Computed values

Within optB88-vdW, hexagonal H1 I2 La1 [P63/mmc, #194] is found to have a cell volume per atom of 30 Å^3/atom.
tetragonal Ag1 Ca2 In1 [P4/mmm, #123] was studied in MS0, where its cell volume per atom equals 27 Å^3/atom.
Mg3ZnO4 [P-43m] (at 8 GPa) was studied in PET-OMAD-S (machine-learned potential), where its cell volume per atom equals 11 Å^3/atom.
tetragonal La4 Pd3 Pt3 Sr2 [I4/mmm, #139] was studied in DFT (r2SCAN), where its cell volume per atom equals 25 Å^3/atom.
orthorhombic Nb1 W2 [Cmcm, #63] ((100) in-plane biaxial strain of +1.2%) was studied in DFT (r2SCAN), where its cell volume per atom equals 17 Å^3/atom.
wurtzite GaP (+0.8% [11-20] uniaxial strain) was studied in PET-MAD-S 1.6 (machine-learned potential), where its cell volume per atom equals 20 Å^3/atom. In experiments on unstrained GaP (F-43m), the volume is 20.24 Å³/atom (diffraction).
trigonal Hf2 S10 Sn3 [P-3m1, #164] was studied in MACE-MPA-0+D3(BJ) (machine-learned potential), where its cell volume per atom equals 22 Å^3/atom.
Within r²SCAN+rVV10, tetragonal Br2 Cs2 I4 Mn1 Sr1 [I4/mmm, #139] is found to have a cell volume per atom of 41 Å^3/atom.
Within DFT (r2SCAN), Mg2IrAl3 [R-3m] is found to have a cell volume per atom of 17 Å^3/atom.
Sc2Cu2GeSn [P3m1] was studied in PET-OMAD-S (machine-learned potential), where its cell volume per atom equals 17 Å^3/atom.
Within DFT-PBEsol, tetragonal Al1 B1 Ga2 N4 [P-42m, #111] is found to have a cell volume per atom of 10 Å^3/atom.
trigonal Cs1 F6 K1 Zr1 [P312, #149] ((10-10) in-plane biaxial strain of -3%) was studied in DFT (LDA), where its cell volume per atom equals 20 Å^3/atom.